First-principles data

Crystal & Symmetry & System & Method & Remark & Conduction-band effective mass [mₑ] & experimental value \\
\hline
zinc-blende GaAs & F-43m & - & GLLB-SC & - & 0.03 & electron mass = 0.067 m_e (cubic, 300 K) \\
Hf2GeSiO8 & I-4 & - & GGA-PBEsol & - & 1.21 & - \\
cubic NaAg$_3$Cl$_4$ & P$\bar{4}$3m, #215 & - & GGA-PBE & - & 0.38 & - \\
alpha-Ga2O3 & R-3c & -1.5% biaxial strain in the (0001) plane & DFT-LDA & - & 0.24 & Ga2O3 (alpha (corundum, rhombohedral), R-3c): electron mass = 0.316 m_e (film, along c, infrared ellipsometry) \\
monoclinic ordered Ge$_{2.5}$Si$_{0.5}$N$_4$ & Pm, #6 & under uniaxial strain of -0.5% in the [010] direction & DFT-LDA & - & 0.32 & - \\
CdZn2SeTe2 & Cm & +2.4% biaxial strain in the (010) plane, other dimensions held & GGA-PBEsol & - & 0.06 & - \\
NaCl-type barium selenide & - & under uniaxial strain of +2.4% in the [111] direction & RPBE & - & 0.42 & - \\
orthorhombic ordered Cd$_{0.25}$Zn$_{0.75}$O & Amm2, #38 & +1% isotropic strain within the (001) plane & GGA-PBE & doubtful: the gap is so narrow that the bands may be inverted & 0.06 & - \\
paraelectric lithium niobate & - & P = 6 GPa & GGA-PBEsol & - & 0.60 & - \\
YSc3In2N6 & Cm & - & GGA-PBE & doubtful & 0.37 & - \\
trigonal AlBP$_2$ & P3m1, #156 & -1% isotropic strain within the (0001) plane & r²SCAN & - & 0.41 & - \\
orthorhombic Li$_2$SrTaNbO$_7$ & Cmcm, #63 & - & GGA-PBEsol & - & 0.41 & - \\
trigonal ordered GaTe$_{0.25}$Se$_{0.25}$S$_{0.5}$ & P3m1, #156 & - & r²SCAN+D3(BJ) & - & 0.19 & - \\
tetragonal calcium metaniobate (CaNb$_2$O$_6$) & P4$_2$/mnm, #136 & -3.6% isotropic strain within the (001) plane & PW91 & - & 1.28 & - \\
θ-alumina & - & [010]–[100] shear strain: +1.5% & DFT-LDA & - & 0.39 & - \\
monoclinic AsPN$_2$Cl$_4$ & Cm, #8 & under uniaxial strain of +3% in the [010] direction & PBE+D3(BJ) & - & 3.27 & - \\
monoclinic ordered Hf$_{0.5}$Zr$_{0.5}$O$_2$ & Pc, #7 & under biaxial strain of +1% in the (001) plane, other dimensions fixed & GGA-PBEsol & - & 2.04 & - \\
hexagonal Mg$_2$ZnO$_3$ & P$\bar{6}$m2, #187 & under biaxial strain of +1% in the (0001) plane, other dimensions fixed & r²SCAN & - & 0.32 & - \\
monoclinic ordered Zr$_{1.5}$Ti$_{0.5}$O$_3$Se & Pm, #6 & P = 6 GPa & r²SCAN & doubtful & 2.42 & - \\
demicheleite-(Cl) (bismuth sulfochloride) & Pnma, #62 & - & r²SCAN+D3(BJ) & - & 0.66 & - \\
Ge5Si9 & R3m & - & GGA-PBEsol & - & 0.26 & - \\
Cs2Pb2ClBr5 & Fmm2 & - & DFT-LDA & - & 0.21 & - \\
orthorhombic strontium zirconate & Pnma, #62 & under uniaxial strain of -2% in the [010] direction & GGA-PBEsol & - & 0.67 & - \\
trigonal ordered MoS$_{1.5}$Se$_{0.5}$ & P3m1, #156 & under uniaxial strain of -3% in the [0001] direction, other dimensions fixed & GFN1-xTB (tight binding) & doubtful: it relaxed to a cell whose proportions differ from the given one's by over 8% & 0.80 & - \\